{"compound": "L12 TaCo3", "space_group": "Pm-3m", "method": "mBEEF", "average volume per atom [Å³/atom]": 11.4, "measured": "volume 12.36 Å³/atom (diffraction)"}
{"compound": "trigonal ordered Cd0.5Zn0.5Se0.25Te0.75", "space_group": "P3m1", "method": "PBEsol", "formation energy [eV atom⁻¹]": -0.40}
{"compound": "orthorhombic GaAl2P3", "space_group": "Imm2", "system": "+1% (001) biaxial strain", "method": "PET-MAD-S 1.6 (machine-learned potential)", "average volume per atom [Å³/atom]": 20.6}
{"compound": "orthorhombic NbTa2Mo3", "space_group": "Amm2", "system": "in the NbW2Mo3 lattice", "method": "PBEsol", "near-Fermi-level density of states (DOS, window half-width ≈ 0.2 eV) [states/eV per atom]": 0.592, "unscreened plasma energy averaged over polarisation directions [eV]": 7.757, "mean ρ0 × λ over crystal directions [10⁻¹⁶ Ω m²]": 6.819}